First-principles data

SnCoO3 in R-3, compare: mixture by DFT-PBEsol -> GGA-PBEsol atomic volume 11.21 Å3/atom, PBEsol formation enthalpy ΔH_f at 0 K -1.199 eV per atom, largest atomic magnetic moment calculated with the PBEsol functional 2.44 Bohr magnetons
Ni8Rb9O17 in Imm2, compare: mixture by DFT-PBEsol -> GGA-PBEsol atomic volume 19.68 Å3/atom, PBEsol formation enthalpy ΔH_f at 0 K -1.126 eV per atom, largest atomic magnetic moment calculated with the PBEsol functional 0.74 Bohr magnetons
Fe3CuO6 in R3, compare: mixture by DFT-PBEsol -> GGA-PBEsol atomic volume 9.10 Å3/atom, PBEsol formation enthalpy ΔH_f at 0 K -1.150 eV per atom, largest atomic magnetic moment calculated with the PBEsol functional 3.12 Bohr magnetons
ordered Ba0.5Sr0.5S in R-3m, compare: mixture by DFT-PBEsol -> GGA-PBEsol atomic volume 29.10 Å3/atom, PBEsol formation enthalpy ΔH_f at 0 K -2.163 eV per atom
PtLaSb in P63mc, compare: elements by DFT-PBEsol -> GGA-PBEsol atomic volume 24.47 Å3/atom, PBEsol formation enthalpy ΔH_f at 0 K -1.174 eV per atom
La2BiAs in R-3m, compare: mixture by DFT-PBEsol -> GGA-PBEsol atomic volume 31.67 Å3/atom, PBEsol formation enthalpy ΔH_f at 0 K -1.281 eV per atom
PbO4H4 in Fdd2, compare: mixture by DFT-PBEsol -> GGA-PBEsol atomic volume 8.49 Å3/atom, PBEsol formation enthalpy ΔH_f at 0 K -0.990 eV per atom
OsLaI in P-3m1, compare: mixture by DFT-PBEsol -> GGA-PBEsol atomic volume 31.41 Å3/atom, PBEsol formation enthalpy ΔH_f at 0 K -0.735 eV per atom
SmGaSb2 in C2221, compare: mixture by DFT-PBEsol (remark: 4f levels left out) -> GGA-PBEsol atomic volume 25.25 Å3/atom, PBEsol formation enthalpy ΔH_f at 0 K -0.676 eV per atom [experiment: volume 25.77 Å³/atom (295 K, diffraction)]
quartz-type BPO4 in P3121, compare: structure by DFT-PBEsol -> GGA-PBEsol atomic volume 9.67 Å3/atom, PBEsol formation enthalpy ΔH_f at 0 K -2.355 eV per atom [experiment: volume 9.48 Å³/atom (diffraction)]
Os3CeB2 in P6/mmm, compare: mixture by DFT-PBEsol -> GGA-PBEsol atomic volume 13.22 Å3/atom, PBEsol formation enthalpy ΔH_f at 0 K -0.352 eV per atom
Pb2Ni3Se2 shandite, compare: mixture by DFT-PBEsol -> GGA-PBEsol atomic volume 18.22 Å3/atom, PBEsol formation enthalpy ΔH_f at 0 K -0.258 eV per atom, largest atomic magnetic moment calculated with the PBEsol functional 0.00 Bohr magnetons [experiment: volume 18.59 Å³/atom (diffraction)]